Calculated properties

crystal; symmetry; case; theory; remark; result; observed
Zr4SiGe; Imma; -; GGA-PBEsol; -; Debye temperature ΘD from the average sound velocity 371.2 K; -
tetragonal strontium carbide; -; -4.5% biaxial strain in the (001) plane; HSE06+BSE; -; "Eb (lowest direct exciton) 0.667 eV; n_BSE(589 nm) 2.069"; -
monoclinic Ba4Tl3InBiAs3; Cm, No. 8; -; GGA-PBEsol; -; "vL (polycrystal) 2.895 km/s; polycrystalline transverse sound velocity 1.616 km/s; Debye temperature ΘD from the average sound velocity 165.2 K"; -
tetragonal BaPbTi2O6; P4mm, No. 99; -; HSE; -; theoretical E_gap 3.22 eV; -
Rb4AuBr3; Cmmm; -; DD-PBE0; -; theoretical E_gap 5.15 eV; -
orthorhombic Ga4AlP4Sb; Imm2, No. 44; -; r2SCAN+SOC; doubtful: it includes the strain energy of another functional's geometry; formation energy -0.45 eV/atom; -
rhombohedral Zn2SeTe; R3m, No. 160; +1% biaxial strain in the (0001) plane; Stillinger-Weber (force field); -; cell volume per atom 25.9 Å^3/atom; -
tetragonal SrLa2Au; P4mm, No. 99; -; GGA-PBEsol; -; lowest optical phonon frequency at Γ (imaginary shown as negative) 51.63 1/cm; -
rhombohedral tantalum disulfide; R-3m, No. 166; -; r2SCAN+D3(BJ); -; "lattice parameter along the a axis 3.362 Å; lattice parameter c 18.13 Å; ρ_calc 6.879 g/cm3; ⟨dNN⟩ 2.464 Å; shortest S nearest-neighbour distance 2.464 Å; maximum first-shell S–neighbour separation r_max 2.464 Å"; TaS2 (phase not stated): density = 6.86 g/cm³
monoclinic InGa2P2Sb; Cm, No. 8; -; HISS; -; theoretical E_gap 1.52 eV; -
CaF2; Fm-3m; -; HISS+SOC; -; cell volume per atom 13.5 Å^3/atom; volume = 13.59 Å³/atom (298 K, diffraction)
tetragonal Hf2Ge; I4/mcm, No. 140; +1% uniaxial strain along [110]; HSE; -; theoretical E_gap 0.00 eV; unstrained Hf2Ge (I4/mcm): band gap = 0 eV (metallic, no gap)
tetragonal calcium tungstate; I41/amd, No. 141; -; PET-OMAD-S (machine-learned potential); -; cell volume per atom 14.9 Å^3/atom; CaWO4 (I41/a): volume = 13.02 Å³/atom (298 K, diffraction)
tetragonal Zr2TiNi; P4/mmm, No. 123; -; r2SCAN+rVV10; doubtful: it includes the strain energy of another functional's geometry; formation energy -0.16 eV/atom; -
trigonal In3Ga3P4Sb2; P3m1, No. 156; -; GGA-PBEsol; -; cell volume per atom 25.5 Å^3/atom; -
rhombohedral MgSnCl6; R-3, No. 148; -; GGA-PBEsol; -; cell volume per atom 23.4 Å^3/atom; -
MgSc2Al; Fm-3m; -; LDA; -; "average DOS within approximately ±0.2 eV of the Fermi level 0.645 states/eV per atom; Fermi velocity averaged over the Fermi surface 3.016 10⁵ m/s; polycrystalline shear modulus in the Voigt-Reuss-Hill approximation 45.84 GPa; VRH-averaged elastic modulus E 113.6 GPa; stiffness matrix element C11 98.16 GPa; stiffness matrix element C12 59.94 GPa"; -
rhombohedral Co3RuGeSi3; R3, No. 146; -; r²SCAN; -; lowest optical phonon frequency at Γ (imaginary shown as negative) 122.1 1/cm; -
Mg2Hg2S3Se; R3m; -3% biaxial strain in the (11-20) plane; HSE; -; ε⊥ (normal to the (11-20) plane) 2.949 %; -
tetragonal HfTa2Mo; P4/mmm, No. 123; -; GGA-PBEsol; -; theoretical E_gap 0.00 eV; -
tetragonal Cu4SnSb; P4/mmm, No. 123; -; PET-OMat-S (machine-learned potential); doubtful: the cell is unstable against strain in DFT; "polycrystalline shear modulus in the Voigt-Reuss-Hill approximation 18.39 GPa; VRH-averaged elastic modulus E 51.71 GPa; stiffness matrix element C11 92.95 GPa; stiffness matrix element C12 86.13 GPa; stiffness matrix element C13 70.10 GPa; stiffness matrix element C33 219.5 GPa"; -
cubic V6AlSb; Pm-3, No. 200; -; HSE; doubtful: it includes the strain energy of another functional's geometry; formation energy -0.25 eV/atom; -
trigonal InMnGaF6; P312, No. 149; -; HSE06+SOC; -; total magnetic moment per atom 0.56 μB per atom; -
Be2Br3Cl; P1; -; r2SCAN+D3(BJ); -; highest phonon frequency at q = 0 for the cell used in the calculation 631.2 1/cm; -